Crystal & Space group & System & Method & Remark & Result & experimental value \\
\hline
In2Ga5P3Sb4 & P1 & Si substituting for Ga (site 3 of 5), 1 in 15 & DFT (r2SCAN) & - & lattice constant a 4.231 Å; lattice constant b 4.246 Å; lattice constant c 24.26 Å; mean distance from the doped site to its 4 nearest neighbours 2.609 Å; change in volume per atom 0.452 % & - \\
Bi8Te3 & C2/m & Fe substituting for Bi (site 4 of 4), 1 in 24 & r²SCAN+rVV10 & - & lattice constant a 7.712 Å; lattice constant b 4.429 Å; lattice constant c 22.10 Å; mean distance from the doped site to its 3 nearest neighbours 2.827 Å; change in volume per atom -2.389 % & - \\
HgPbSe2 & P3m1 & - & hybrid DFT (HSE06) & - & lattice constant a 4.345 Å; lattice constant c 7.370 Å; density 7.796 g/cm³; mean distance to the nearest neighbour 2.729 Å; mean distance from Se to its 3 nearest neighbours 2.764 Å & - \\
silver chloride (AgCl) & P42/mnm & - & DFT-PBEsol & - & lattice constant a 7.057 Å; lattice constant c 4.280 Å; density 4.467 g/cm³; mean distance to the nearest neighbour 2.506 Å; shortest distance between two atoms 2.506 Å & AgCl (Fm-3m): density 5.56 g/cm³ (single crystal, 293 K) \\
Bi2GeZr6 & P-62m & - & DFT (r2SCAN) & - & lattice constant a 7.683 Å; lattice constant c 3.994 Å; density 8.441 g/cm³; mean distance to the nearest neighbour 2.874 Å; shortest distance between two atoms 2.719 Å & - \\
delta′-NbN & P63/mmc & Si substituting for Nb, 1 in 18 & DFT (r2SCAN) & - & lattice constant a 2.969 Å; lattice constant c 5.596 Å; mean distance from the doped site to its 6 nearest neighbours 2.309 Å; change in volume per atom 0.181 % & - \\
Sn3Si3N8 & C2 & - & DFT (r2SCAN) & - & lattice constant a 9.706 Å; lattice constant b 7.034 Å; lattice constant c 6.770 Å & - \\
C5MoTa2Zr2 & Cm & B substitutional on C (next to 6 Ta), 1 of 15 replaced & DFT (r2SCAN) & - & lattice constant a 5.568 Å; lattice constant b 3.216 Å; lattice constant c 13.22 Å; mean distance from the doped site to its 6 nearest neighbours 2.271 Å; change in volume per atom 0.559 % & - \\
ordered AlAs0.5Sb0.5 & Pmm2 & Se substitutional on Sb (site 1 of 2), 1 of 12 replaced & DFT (r2SCAN) & - & lattice constant a 4.185 Å; lattice constant b 12.57 Å; lattice constant c 5.864 Å; mean distance from the doped site to its 4 nearest neighbours 2.578 Å; change in volume per atom -1.171 % & - \\
germanium (Ge) & P-3m1 & - & DFT (r2SCAN) & - & lattice constant a 3.995 Å; lattice constant c 6.594 Å & - \\
AlGaN4Sc2 & Pm & - & hybrid DFT (HSE06) & - & lattice constant a 4.570 Å; lattice constant b 3.280 Å; lattice constant c 6.693 Å & - \\
stannite-type copper zinc germanium selenide & - & Na substitutional on Ge, 1 of 4 replaced & DFT (r2SCAN) & - & lattice constant a 5.571 Å; lattice constant c 11.42 Å; mean distance from the doped site to its 4 nearest neighbours 2.673 Å; change in volume per atom 1.726 % & - \\
Sn6GeO8 & P63mc & - & hybrid DFT (HSE06) & - & lattice constant a 7.472 Å; lattice constant c 12.10 Å & - \\
Co7P4 & P-6m2 & - & DFT-PBEsol & - & lattice constant a 6.501 Å; lattice constant c 3.173 Å & - \\
Cu2S3Si & Cm & - & DFT (r2SCAN) & - & lattice constant a 6.353 Å; lattice constant b 10.91 Å; lattice constant c 6.042 Å & - \\
marcasite-type nickel diselenide & - & Cu substitutional on Ni, 1 of 8 replaced & DFT (r2SCAN) & - & lattice constant a 4.899 Å; lattice constant b 6.043 Å; lattice constant c 3.665 Å; mean distance from the doped site to its 6 nearest neighbours 2.543 Å; change in volume per atom 1.215 % & - \\
SSe5Zn6 & R3 & - & hybrid DFT (HSE06) & - & lattice constant a 13.83 Å; lattice constant c 19.65 Å & - \\
Cu2ScSi & Cmcm & - & DFT (r2SCAN) & - & lattice constant a 3.845 Å; lattice constant b 9.475 Å; lattice constant c 6.362 Å; density 5.735 g/cm³; mean distance to the nearest neighbour 2.488 Å; shortest distance between two atoms 2.410 Å & - \\
Pt5NiP & P4/mmm & - & DFT-PBEsol & not the ground state; doubtful & lattice constant a 3.846 Å; lattice constant c 6.856 Å & - \\
Cl2HgSb2Se2 & C2/m & - & DFT-PBEsol & - & lattice constant a 14.09 Å; lattice constant b 3.923 Å; lattice constant c 7.273 Å; density 5.851 g/cm³; mean distance to the nearest neighbour 2.793 Å; β of the conventional cell 108.2 ° & - \\
Cu2Se3Si & Cmc21 & - & hybrid DFT (HSE06) & - & lattice constant a 11.64 Å; lattice constant b 6.773 Å; lattice constant c 6.403 Å; density 5.161 g/cm³; mean distance to the nearest neighbour 2.314 Å; mean distance from Si to its 4 nearest neighbours 2.304 Å & Cu2Se3Si (β, monoclinic, Cc): density 5.237 g/cm³ (X-ray density) \\
AgCs2NbSe4 & Fddd & Sn substitutional on Nb, 1 of 4 replaced & DFT (r2SCAN) & - & lattice constant a 6.264 Å; lattice constant b 14.53 Å; lattice constant c 25.61 Å; mean distance from the doped site to its 4 nearest neighbours 2.531 Å; change in volume per atom 0.629 % & - \\
Mo3Se4Te4V & P3m1 & - & r²SCAN+rVV10 & - & lattice constant a 3.433 Å; lattice constant c 27.06 Å & - \\
Al2Ti & I41/amd & - & DFT (r2SCAN) & - & lattice constant a 3.949 Å; lattice constant c 24.17 Å & a = 3.976, c = 24.36 Å (HfGa2 type) \\
MgSn3O4 & - & sheet & hybrid DFT (HSE06) & - & lattice constant a 10.79 Å; lattice constant b 10.80 Å; height between the outermost atoms 2.408 Å & - \\
AgCl3K & C2/c & Na substitutional on K, 1 of 6 replaced & DFT (r2SCAN) & - & lattice constant a 15.54 Å; lattice constant b 4.289 Å; lattice constant c 9.769 Å; mean distance from the doped site to its 8 nearest neighbours 3.167 Å; change in volume per atom -0.855 % & - \\
TaNbW2 & P4/mmm & Ti substituting for Ta, 1 in 8 & DFT (r2SCAN) & - & lattice constant a 3.221 Å; lattice constant c 6.457 Å; mean distance from the doped site to its 8 nearest neighbours 2.792 Å; change in volume per atom -0.313 % & - \\
cobalt(II) selenide (CoSe) & P-3m1 & P substitutional on Se, 1 of 18 replaced & r²SCAN+rVV10 & - & lattice constant a 3.672 Å; lattice constant c 6.138 Å; mean distance from the doped site to its 4 nearest neighbours 2.131 Å; change in volume per atom -0.606 % & - \\
IrTa4W3 & Pmmm & Hf substitutional on Ta (next to 8 W), dopant: Hf, 12.5% & DFT (r2SCAN) & - & lattice constant a 3.246 Å; lattice constant b 4.561 Å; lattice constant c 9.051 Å; mean distance from the doped site to its 8 nearest neighbours 2.822 Å; change in volume per atom 0.847 % & - \\
Au9Hf2Mn & P4/mmm & - & DFT (r2SCAN) & - & lattice constant a 4.192 Å; lattice constant c 12.33 Å; density 16.74 g/cm³; mean distance to the nearest neighbour 2.919 Å; mean distance from Hf to its 12 nearest neighbours 2.951 Å & - \\
As3GaIn3Sb & R3m & - & DFT (r2SCAN) & - & lattice constant a 4.325 Å; lattice constant c 42.35 Å & - \\
lacunar spinel GaMo4Se8 & - & - & DFT (r2SCAN) & - & lattice constant a 10.24 Å & a = 10.178 Å (300 K, diffraction) \\